Calculated properties

Q: What does GGA-PBEsol give for Al2ScBiO6 (space group P2_1/c, No. 14) (remark: doubtful)?
A: The hole mass (harmonic mean over directions) is 1.059 m_e.

Task: estimate the PBEsol+D3(BJ) result for rhombohedral Sb (biaxially strained by -2% in the (0001) plane) (remark: doubtful).
Answer: density of states within about 0.2 eV of the Fermi level 0.162 states/eV per atom

Q: What does GGA-PBE give for ordered Hf0.25Zr0.75O2 (space group C222, No. 21) (biaxially strained by +3% in the (100) plane)?
A: The volume is 14.8 Å³/atom.

Task: estimate the GGA-PBEsol result for 6H-ZnS.
Answer: volume 19.2 Å³/atom
When ZnS (4-layer polytype, P63mc) is measured, the volume is 19.81 Å³/atom (diffraction).

Q: What does MACE-MPA-0 (machine-learned potential) give for Al2GaBP4 (space group Pm, No. 6) (biaxially strained by -2% in the (001) plane)?
A: The energy relative to the unstrained cell is 5.475 meV/atom and the mean in-plane stress, positive in tension is -2.372 GPa.

Task: estimate the GGA-PBEsol result for Ni3Cu3Sn2 (space group Pmm2) (+1% uniaxial strain along [001]).
Answer: density of states within about 0.2 eV of the Fermi level 0.519 states/eV per atom, energy relative to the unstrained cell 0.448 meV/atom and uniaxial stress, positive in tension 1.146 GPa

Q: What does r2SCAN+D3(BJ) give for NbReS2Te2 (space group P-6m2)?
A: The volume is 22.2 Å³/atom.

Q: What does Stillinger-Weber (force field) give for wurtzite CdTe (space group P6_3mc, No. 186)?
A: The volume is 34.0 Å³/atom.
In experiments on CdTe (F-43m), the volume is 34.01 Å³/atom (diffraction).